Computed values

nickeline (NiAs) (P63/mmc) was studied in r2SCAN, where its G equals 58 GPa and its elastic modulus equals 153 GPa.

a (011)-oriented CaLaCu4 surface (Immm) was studied in r2SCAN, where its surface energy per unit area equals 0.92 J/m2.

a (10-10)-oriented TiTaAlC surface (P-3m1) was studied in r2SCAN, where its surface energy per unit area equals 2.20 J/m2.

Within r2SCAN, Sc6Co5 (Immm) is found to have a particle elongation (Gibbs–Wulff construction) of 1.08, an ECS flatness of 1.04, an average surface energy of the equilibrium crystal shape of 1.661 J/m2 and a formation energy of a 5 nm nanoparticle of 0.008 eV/atom.

Within r2SCAN, the (11-20) surface of Ta2Mn3Ir (P63/mmc) is found to have a surface energy per unit area of 2.50 J/m2.

chalcopyrite silver aluminum ditelluride was studied in HSE06+D3, where its calculated band-gap energy equals 2.31 eV. Experimentally, it has a band gap of 2.27 eV.

Within r2SCAN+rVV10, Rb2Ag2ZrS4 (C222) is found to have a bulk modulus of 29 GPa.

Ga7Al24CrN32 (Cm) was studied in r2SCAN (remark: the magnetic order is undecided), where its magnetic moment equals 0.05 μ_B/atom.

Within r2SCAN, Pt8Sn (I4/mmm) is found to have a G of 57 GPa and an elastic modulus of 160 GPa.

a (011)-oriented PbCuAsS3 surface (Pmn21) was studied in r2SCAN+rVV10, where its surface energy per unit area equals 0.47 J/m2.

Within r2SCAN, LiZr2N3 (Immm) is found to have an E_f of -1.70 eV/atom.

Mg8Cd16Zn7CoSe32 (I-4) was studied in HSE06, where its calculated band-gap energy equals 2.22 eV.

Within r2SCAN, scandium orthotantalate (P21/c) is found to have an ε_STH − ε_VBM of 1.98 eV and a self-trapped hole (STH) binding energy of 0.726 eV.

Within r2SCAN, the (103) surface of Ta2W (I4/mmm) is found to have a work function φ of 4.89 eV.

thallium gallium ditelluride (I4/mcm) was studied in r2SCANh, where its V/N equals 31.7 Å³/atom. When it is measured, the volume is 30.48 Å³/atom (diffraction).

CdSnBi2 (I-42d) was studied in r2SCAN+rVV10, where its bulk modulus equals 36 GPa.

Within r2SCAN, the (001) surface of La4Au3Ge (Pmm2) (remark: on the first side of (001), with the saddle 0.07 eV below the gas) is found to have a r2SCAN activation energy for NH3 dissociation from the gas phase of 0.00 eV.

Within r2SCAN+rVV10, Sr2Cu2In (Immm) is found to have a magnetic moment of 0.00 μ_B/atom.

Within r2SCAN+rVV10, MgV2Ru3 (P4/mmm) is found to have an E_f of -0.35 eV/atom.

palmierite-type Ba3Nb2O8 (R-3m) was studied in r2SCAN+rVV10, where its mass density equals 5.41 g/cm^3, its formation energy ΔEcp relative to the most competing phases equals 45 meV per atom and its cohesion energy equals 6.51 eV/atom.

Fe2Co2Al7 (C2/m) was studied in r2SCAN, where its formation energy E_f of the most favorable swap defect between two different elements equals 0.13 eV.

Within r2SCAN+rVV10, Mg2BiN (R-3m) is found to have a G of 40 GPa and an elastic modulus of 103 GPa.

A substitutional Au impurity at the Ag site in chalcopyrite silver indium disulfide (I-42d) was studied in the study of a defect (r2SCAN, against HSE06's band edges), where its defect formation enthalpy at mid-gap EF under the growth conditions most favourable to the defect equals 0.53 eV.

Ti5Fe3 (P4/mmm) was studied in r2SCAN (remark: the magnetic order is undecided), where its largest site-resolved magnetic moment equals 0.64 μB, its magnetization equals 0.04 T, its magnitude of the spin polarisation P at the Fermi energy equals 9 % and its energy change from FM to the most stable non-FM ordering equals 1 meV per magnetic atom.

Within r2SCANh, ZrBe8Sn7As12P4 (P1) is found to have a V/N of 21.6 Å³/atom.

MoPd3 (R-3m) was studied in r2SCAN+rVV10, where its mass density equals 11.65 g/cm^3, its formation energy ΔEcp relative to the most competing phases equals 59 meV per atom, its cohesion energy equals 4.87 eV/atom and its DOS(EF) equals 1.15 per eV per atom.

Within r2SCAN, a dilute solid solution of iridium in Ta4Nb2C5 (C2/m) is found to have an E_sol(Ir) of 2.63 eV, an iridium solution energy E_sol at saturation of 3.32 eV and a ΔV per Ir atom of -1.2 Å3.

a (10-14)-oriented ordered Hf0.5Ti0.5C surface (R-3m) was studied in RPBE, where its Ead of H using RPBE equals -0.49 eV, its Ead of N using RPBE equals -0.06 eV and its hydrogen adsorption energy minus nitrogen adsorption energy calculated with the RPBE functional equals -0.43 eV.

a (011)-oriented Rb2PtTe2 surface (Immm) was studied in band alignment in G0W0 (on r2SCAN's bands), where its G₀W₀ ionisation potential (IP) equals 4.20 eV and its one-shot GW electron affinity at the most stable facet equals 2.10 eV.

A F interstitial in ScMgAl2 (P4/mmm) was studied in BEEF-vdW, where its binding energy for single-F insertion equals 2.67 eV, its ΔV on adding one F atom equals 11.6 Å3 and its change in total magnetic moment of the cell on adding one F atom equals 0.00 μB.

CaNbO3 (Pnma) was studied in HSE06, where its magnetic moment equals 0.00 μ_B/atom.

a (110)-oriented ZrNi4In surface (F-43m) (spin polarisation off) was studied in PBEsol, where its work function φ equals 4.36 eV.